Computed values

1. Li<sub>8</sub>SF<sub>6</sub> (R-3): PET-MAD-S 1.6+D3(BJ) (machine-learned potential) atomic volume 10.2 Å³ per atom
2. Sr3Ta2O3S4 (P63), on the lattice of Ba3Ta2O3S4: GGA-PBEsol calculated band gap 0.00 eV
3. GaBiS<sub>2</sub> (R-3m): MACE-MPA-0 (machine-learned potential) Voigt–Reuss–Hill shear modulus 19.05 GPa, aggregate Young's modulus Y (VRH) 49.78 GPa, c<sub>11</sub> 78.02 GPa, c<sub>12</sub> 32.80 GPa, c<sub>13</sub> 33.90 GPa, c<sub>33</sub> 44.69 GPa
4. Ta3Mo5 (Imm2), +1% biaxial strain in the (100) plane: EAM (force field) atomic volume 16.6 Å³ per atom
5. Bi2AlS4I (C2/m): GGA-PBEsol calculated minimum direct energy gap 1.508 eV
6. Al<sub>4</sub>InGaP<sub>4</sub>As<sub>2</sub> (Cm): WC calculated band gap 1.39 eV
7. Hf<sub>2</sub>TiPd<sub>2</sub>Ni<sub>2</sub>P<sub>4</sub> (Pm), pressurized to 8 GPa: HSE density of electronic states g(E) within roughly 0.4 eV on either side of the Fermi level 0.158 states/eV per atom
8. dimagnesium silicate (Mg<sub>2</sub>SiO<sub>4</sub>) (P-3m1): SCAN electron effective mass 0.41 mₑ
9. Ga<sub>3</sub>Al<sub>3</sub>Sb<sub>2</sub>PAs<sub>3</sub> (Cm), ε_[100] = -3%, uniaxial: SCAN calculated band gap 0.71 eV
10. PbCd<sub>2</sub>S<sub>3</sub> (C2/c): r²SCAN50 calculated band gap 3.25 eV
11. Ga<sub>2</sub>TeSe (Ima2), (001) biaxial strain, ε<sub>∥</sub> = +3%, ε<sub>⊥</sub> = 0: HSE calculated minimum direct energy gap 0.724 eV, E(ε) − E(0) 8.763 meV atom⁻¹, avg. in-plane stress (+ = tension) 1.716 GPa [measured: GaTe0.5Se0.5 (alloy, monoclinic, C2/m): band gap 1.8 eV (nanostructure, photoluminescence)]
12. W<sub>4</sub>S<sub>3</sub>Se<sub>5</sub> (Pm): GFN1-xTB (tight binding) (remark: doubtful: it relaxed to a cell whose proportions differ from the given one's by over 8%) electron effective mass 0.66 mₑ
13. Cs<sub>2</sub>TaOI<sub>5</sub> (I4mm): HSE E<sub>f</sub> -1.47 eV atom⁻¹
14. NbMo<sub>3</sub> (Immm): rSCAN density of electronic states g(E) within roughly 0.2 eV on either side of the Fermi level 0.487 states/eV per atom, average Fermi velocity 7.806 10⁵ m/s
15. MnFe<sub>2</sub>Ni<sub>5</sub> (Cmmm): MACE-MPA-0 (machine-learned potential) (remark: without LO-TO splitting) top zone-centre optical mode 280 cm⁻¹
16. tin ditelluride (SnTe<sub>2</sub>) (P6<sub>3</sub>mc): HSE06+D3(BJ) density of electronic states g(E) within roughly 0.2 eV on either side of the Fermi level 0.210 states/eV per atom
17. HfZrMoS<sub>6</sub> (P-31m): r²SCAN+D3(BJ) E<sub>f</sub> -1.43 eV atom⁻¹
18. NbSn<sub>2</sub> (Fddd), pressurized to 3 GPa: GGA-PBEsol atomic volume 21.3 Å³ per atom [measured: NbSn2 (Fddd) at ambient pressure: volume 22.12 Å³/atom (diffraction)]
19. AgCu<sub>2</sub>Ru<sub>5</sub> (Cm): SOGGA density of electronic states g(E) within roughly 0.2 eV on either side of the Fermi level 0.947 states/eV per atom
20. MoCu<sub>5</sub> (P-62m): EAM (force field) atomic volume 12.8 Å³ per atom
21. strontium fluorotitanate (SrTiF<sub>6</sub>) (Fm-3m): LDA (remark: doubtful: it includes the strain energy of another functional's geometry) E<sub>f</sub> -3.93 eV atom⁻¹
22. SnSi<sub>7</sub>C<sub>3</sub>Ge<sub>5</sub> (R3m): HSE E<sub>f</sub> 0.37 eV atom⁻¹
23. SrV<sub>10</sub>O<sub>15</sub> (Cmce), ε_[010] = +3%, uniaxial: GAM (remark: doubtful) E(ε) − E(0) -9.883 meV atom⁻¹, stress along the uniaxial loading direction (positive for tension) 2.828 GPa
24. YCoF<sub>6</sub> (R-3): PET-OMat-S (machine-learned potential) c<sub>44</sub> 25.06 GPa, Voigt-Reuss-Hill Poisson ratio ν<sub>VRH</sub> 0.103, v<sub>L</sub> (polycrystal) 3.540 km s⁻¹, transverse wave speed c<sub>T</sub> in a polycrystalline solid 2.355 km s⁻¹, Debye temperature derived from elastic moduli 311.0 K